Calculated properties

Sc₂InN₃ [#164] by DFT-PBEsol -> average volume per atom 12 Å³/atom
NaNdS₂ [#166], +1% (0001) biaxial strain by DFT-PBE -> average volume per atom 25 Å³/atom
half-Heusler LuNiBi by DFT-PBE -> average volume per atom 22 Å³/atom
rock salt BaSe [#225], under an applied pressure of 1 GPa by DFT-PBEsol -> average volume per atom 34 Å³/atom; vs experimental value: BaSe (Fm-3m) at ambient pressure: volume 35.94 Å³/atom (diffraction)
GeSi2O6 [C222], -0.8% biaxial strain in the (001) plane by PET-MAD-S 1.6 (machine-learned potential) -> average volume per atom 14 Å³/atom
WMo₃S₅Se₃ [#8] by GFN1-xTB (tight binding) (remark: doubtful: it relaxed to a cell whose proportions differ from the given one's by over 8%) -> average volume per atom 18 Å³/atom
CuZr [Cmcm], +1.5% biaxial strain in the (100) plane by DFT-r2SCAN -> average volume per atom 18 Å³/atom
WMoAl10 [P312] by PET-OMat-S (machine-learned potential) -> average volume per atom 15 Å³/atom
SnSi₂O₆ [#21], +3% (001) biaxial strain by PET-OMat-S (machine-learned potential) -> average volume per atom 17 Å³/atom
Si₇C₆Ge [#44] by PET-OMat-S (machine-learned potential) -> average volume per atom 12 Å³/atom
LaAlO3 [I4/mcm], at 16 GPa by PET-OMat-S (machine-learned potential) -> average volume per atom 10 Å³/atom; vs experimental value: LaAlO3 (Pm-3m) at ambient pressure: volume 11.11 Å³/atom (diffraction)
NiAs-type SnCu by MACE-MPA-0 (machine-learned potential) -> average volume per atom 19 Å³/atom; vs experimental value: volume 19.33 Å³/atom (diffraction)